First-principles data

CsKCd2Sb2 (P-3m1) | HSE06 | computed band gap 0.80 eV
CuRhSe₄ (C2/m, #12) | HSE06 | computed band gap 0.00 eV
AlGePo (R-3m, #166) | HSE06 | computed band gap 0.61 eV
cadmium(II) chloride (P-3m1, #164) | HSE06 | computed band gap 5.00 eV [observed: CdCl2 (phase not stated): band gap = 6.7 eV (35 K, approximate, onset of interband transition above exciton peak, reflectance)]
Rb₂YPuTe₄ (P2/m, #10) | r2SCAN+rVV10 | computed band gap 0.81 eV
LaYAg₂Sn₂ (P3m1, #156) | HSE06 | computed band gap 0.00 eV
Aurivillius-phase BBN | HSE06 | computed band gap 2.84 eV [observed: band gap = 3.2 eV (powder, UV-visible absorption)]
Sc₂NiCu₃ (R-3m, #166) | r2SCAN | computed band gap 0.00 eV
lithium superoxide (Immm, #71) | r2SCAN | computed band gap 0.00 eV
Na₂SrNpO₄ (P2/m, #10) | HSE06 | computed band gap 3.02 eV
NaSn2(PO4)3 (R-3c) | HSE06 | computed band gap 5.36 eV
UTaB₄ (P6/mmm, #191) | r2SCAN | computed band gap 0.00 eV